| Formula | Space group | System | experiment | Functional | Remark | Result |
|---|---|---|---|---|---|---|
| Ba3SrZn3Cl14 | P31m, no. 157 | - | - | SevenNet-l3i5 (machine-learned potential) | - | elastic constant C44 16.38 GPa; Poisson's ratio from the Hill-averaged bulk and shear moduli 0.342; speed of sound (longitudinal, polycrystalline) 3.573 km/s; v_t (polycrystal) 1.752 km/s; elastic-constant Debye temperature T_D 196.2 K |
| VMnNi2 | I4/mmm | - | - | MACE-MPA-0 (machine-learned potential) | - | elastic constant C44 134.5 GPa; Poisson's ratio from the Hill-averaged bulk and shear moduli 0.260 |
| CaNi2Al | P4/mmm | - | - | SevenNet-l3i5 (machine-learned potential) | - | elastic constant C44 44.57 GPa; Poisson's ratio from the Hill-averaged bulk and shear moduli 0.308 |
| In4Se3 | R-3m, no. 166 | - | In4Se3 (Pnnm): Poisson's ratio = 0.25 (powder, ultrasonic sound velocities), longitudinal speed of sound = 3.15 km/s (polycrystal, ultrasonic measurement), transverse speed of sound = 1.81 km/s (polycrystal, ultrasonic measurement), Debye temperature = 198 K (from elastic constants, ultrasonic pulse-echo) | PET-OMAD-S (machine-learned potential) | - | elastic constant C44 24.02 GPa; Poisson's ratio from the Hill-averaged bulk and shear moduli 0.345; speed of sound (longitudinal, polycrystalline) 3.330 km/s; v_t (polycrystal) 1.621 km/s; elastic-constant Debye temperature T_D 184.7 K |
| Hg3Cd3SSe5 | P3m1, no. 156 | - | - | GGA-PBEsol | - | elastic constant C44 12.16 GPa; Poisson's ratio from the Hill-averaged bulk and shear moduli 0.375; speed of sound (longitudinal, polycrystalline) 3.262 km/s; v_t (polycrystal) 1.459 km/s; elastic-constant Debye temperature T_D 161.2 K |
| ThNF | R-3m, no. 166 | - | - | SevenNet-0 (machine-learned potential) | - | elastic constant C44 41.01 GPa; Poisson's ratio from the Hill-averaged bulk and shear moduli 0.316; speed of sound (longitudinal, polycrystalline) 4.328 km/s; v_t (polycrystal) 2.243 km/s; elastic-constant Debye temperature T_D 297.8 K |
| Nb3TeCl7 | P3m1, no. 156 | - | - | SevenNet-l3i5+D3(BJ) (machine-learned potential) | - | elastic constant C44 2.54 GPa; Poisson's ratio from the Hill-averaged bulk and shear moduli 0.289 |
| Co4Pd | I4/mmm, no. 139 | - | - | MEAM (force field) | - | elastic constant C44 120.2 GPa; Poisson's ratio from the Hill-averaged bulk and shear moduli 0.295; speed of sound (longitudinal, polycrystalline) 6.134 km/s; v_t (polycrystal) 3.308 km/s; elastic-constant Debye temperature T_D 482.2 K |
| BaHOBr | P6_3mc, no. 186 | cell parameters taken from SrHOBr | - | MACE-MPA-0 (machine-learned potential) | - | elastic constant C44 8.19 GPa; Poisson's ratio from the Hill-averaged bulk and shear moduli 0.411; speed of sound (longitudinal, polycrystalline) 3.726 km/s; v_t (polycrystal) 1.447 km/s; elastic-constant Debye temperature T_D 177.6 K |
| Cd4Zn2Se5Te | P3m1 | - | - | Stillinger-Weber (force field) | - | elastic constant C44 25.02 GPa; Poisson's ratio from the Hill-averaged bulk and shear moduli 0.287; speed of sound (longitudinal, polycrystalline) 4.082 km/s; v_t (polycrystal) 2.232 km/s; elastic-constant Debye temperature T_D 247.6 K |
| MgScSi6 | P4/mmm, no. 123 | cell parameters taken from MgScGa6 | - | PET-OMat-S (machine-learned potential) | - | elastic constant C44 5.78 GPa; Poisson's ratio from the Hill-averaged bulk and shear moduli 0.430; speed of sound (longitudinal, polycrystalline) 4.427 km/s; v_t (polycrystal) 1.550 km/s; elastic-constant Debye temperature T_D 199.4 K |
| Pt3Pd2Cu | P-3m1 | - | - | EAM (force field) | - | elastic constant C44 52.89 GPa; Poisson's ratio from the Hill-averaged bulk and shear moduli 0.382; speed of sound (longitudinal, polycrystalline) 4.383 km/s; v_t (polycrystal) 1.917 km/s; elastic-constant Debye temperature T_D 266.4 K |
| Ca3GeO5 | I4/mcm, no. 140 | - | - | SevenNet-0 (machine-learned potential) | - | elastic constant C44 47.34 GPa; Poisson's ratio from the Hill-averaged bulk and shear moduli 0.287; speed of sound (longitudinal, polycrystalline) 6.276 km/s; v_t (polycrystal) 3.433 km/s; elastic-constant Debye temperature T_D 481.2 K |
| MnNbO3 | R-3c, no. 167 | - | - | PET-OMat-S (machine-learned potential) | - | elastic constant C44 27.65 GPa; Poisson's ratio from the Hill-averaged bulk and shear moduli 0.428; speed of sound (longitudinal, polycrystalline) 6.223 km/s; v_t (polycrystal) 2.209 km/s; elastic-constant Debye temperature T_D 325.2 K |
| CuCo2Al3 | I4/mmm, no. 139 | - | - | PET-OMat-S (machine-learned potential) | - | elastic constant C44 119.4 GPa; Poisson's ratio from the Hill-averaged bulk and shear moduli 0.292; speed of sound (longitudinal, polycrystalline) 6.461 km/s; v_t (polycrystal) 3.505 km/s; elastic-constant Debye temperature T_D 506.6 K |
| Ca4V3O10 | I4/mmm, no. 139 | - | - | SevenNet-0 (machine-learned potential) | - | elastic constant C44 58.61 GPa; Poisson's ratio from the Hill-averaged bulk and shear moduli 0.315; speed of sound (longitudinal, polycrystalline) 7.447 km/s; v_t (polycrystal) 3.872 km/s; elastic-constant Debye temperature T_D 565.2 K |
| VRuPd2 | P4/mmm | - | - | PET-OMat-S (machine-learned potential) | - | elastic constant C44 137.7 GPa; Poisson's ratio from the Hill-averaged bulk and shear moduli 0.276; speed of sound (longitudinal, polycrystalline) 5.834 km/s; v_t (polycrystal) 3.244 km/s; elastic-constant Debye temperature T_D 443.8 K |
| CdIrF6 | R-3 | - | - | r²SCAN | - | elastic constant C44 27.01 GPa; largest on-site spin moment 0.603 μ_B; Poisson's ratio from the Hill-averaged bulk and shear moduli 0.301; speed of sound (longitudinal, polycrystalline) 2.741 km/s; v_t (polycrystal) 1.462 km/s; elastic-constant Debye temperature T_D 201.9 K |
| GaIn4AsBi4 | R3m, no. 160 | - | - | PET-OMat-S (machine-learned potential) | - | elastic constant C44 12.98 GPa; Poisson's ratio from the Hill-averaged bulk and shear moduli 0.311; speed of sound (longitudinal, polycrystalline) 2.799 km/s; v_t (polycrystal) 1.467 km/s; elastic-constant Debye temperature T_D 146.6 K |
| Ba2VInAl2S8 | P-42m, no. 111 | cell parameters taken from Sr2VInAl2S8 | - | PET-OMat-S (machine-learned potential) | - | elastic constant C44 9.02 GPa; Poisson's ratio from the Hill-averaged bulk and shear moduli 0.343; speed of sound (longitudinal, polycrystalline) 4.258 km/s; v_t (polycrystal) 2.083 km/s; elastic-constant Debye temperature T_D 237.1 K |
| Sr2FeTaO6 | P4/mmm, no. 123 | - | - | PET-OMat-S (machine-learned potential) | - | elastic constant C44 80.16 GPa; Poisson's ratio from the Hill-averaged bulk and shear moduli 0.249; speed of sound (longitudinal, polycrystalline) 6.509 km/s; v_t (polycrystal) 3.765 km/s; elastic-constant Debye temperature T_D 528.5 K |
| TiCo2Al2 | R3m, no. 160 | - | - | EAM (force field) | doubtful: it relaxed to a cell whose proportions differ from the given one's by over 8% | elastic constant C44 39.74 GPa; Poisson's ratio from the Hill-averaged bulk and shear moduli 0.316; speed of sound (longitudinal, polycrystalline) 5.797 km/s; v_t (polycrystal) 3.007 km/s; elastic-constant Debye temperature T_D 410.1 K |
| Pd2Cu3 | I4/mmm, no. 139 | - | - | PET-MAD-S 1.6 (machine-learned potential) | - | elastic constant C44 100.1 GPa; Poisson's ratio from the Hill-averaged bulk and shear moduli 0.376 |
| ordered Cd0.6Zn0.4Se | I-4m2, no. 119 | - | - | PET-OMAD-S (machine-learned potential) | - | elastic constant C44 27.32 GPa; Poisson's ratio from the Hill-averaged bulk and shear moduli 0.340; speed of sound (longitudinal, polycrystalline) 3.817 km/s; v_t (polycrystal) 1.880 km/s; elastic-constant Debye temperature T_D 212.9 K |
| PdCu5P | P4/mmm | - | - | PET-OMat-S (machine-learned potential) | - | elastic constant C44 46.07 GPa; Poisson's ratio from the Hill-averaged bulk and shear moduli 0.375; speed of sound (longitudinal, polycrystalline) 4.702 km/s; v_t (polycrystal) 2.103 km/s; elastic-constant Debye temperature T_D 298.7 K |
| K2MnBr4 | I4/mmm, no. 139 | cell parameters taken from Rb2MnBr4 | - | HSE | - | elastic constant C44 5.50 GPa; largest on-site spin moment 4.689 μ_B; Poisson's ratio from the Hill-averaged bulk and shear moduli 0.264; speed of sound (longitudinal, polycrystalline) 2.692 km/s; v_t (polycrystal) 1.526 km/s; elastic-constant Debye temperature T_D 153.7 K |
| Sc4IrCo3 | P4/mmm, no. 123 | - | - | SevenNet-l3i5 (machine-learned potential) | - | elastic constant C44 19.72 GPa; Poisson's ratio from the Hill-averaged bulk and shear moduli 0.402; speed of sound (longitudinal, polycrystalline) 4.887 km/s; v_t (polycrystal) 1.977 km/s; elastic-constant Debye temperature T_D 266.4 K |
| AgLi2AsTe4 | I-42m, no. 121 | - | - | PET-MAD-S 1.6 (machine-learned potential) | - | elastic constant C44 5.84 GPa; Poisson's ratio from the Hill-averaged bulk and shear moduli 0.386; speed of sound (longitudinal, polycrystalline) 2.775 km/s; v_t (polycrystal) 1.196 km/s; elastic-constant Debye temperature T_D 129.5 K |
| Fe2InSi | P4/mmm, no. 123 | - | - | GGA-PBEsol | - | elastic constant C44 91.68 GPa; largest on-site spin moment 0.756 μ_B; Poisson's ratio from the Hill-averaged bulk and shear moduli 0.273; speed of sound (longitudinal, polycrystalline) 5.587 km/s; v_t (polycrystal) 3.120 km/s; elastic-constant Debye temperature T_D 443.9 K |
| HgAlSbSe | R3m | - | - | vdW-DF-cx | - | elastic constant C44 18.94 GPa; Poisson's ratio from the Hill-averaged bulk and shear moduli 0.326; speed of sound (longitudinal, polycrystalline) 3.625 km/s; v_t (polycrystal) 1.843 km/s; elastic-constant Debye temperature T_D 198.9 K |
| TiIrCuAl5 | P3m1 | - | - | PET-OMat-S (machine-learned potential) | - | elastic constant C44 55.71 GPa; Poisson's ratio from the Hill-averaged bulk and shear moduli 0.303; speed of sound (longitudinal, polycrystalline) 5.754 km/s; v_t (polycrystal) 3.057 km/s; elastic-constant Debye temperature T_D 407.1 K |
| ZrPd3 | Pm-3m, no. 221 | - | - | rev-vdW-DF2 | - | elastic constant C44 100.7 GPa; Poisson's ratio from the Hill-averaged bulk and shear moduli 0.301; speed of sound (longitudinal, polycrystalline) 5.304 km/s; v_t (polycrystal) 2.831 km/s; elastic-constant Debye temperature T_D 373.1 K |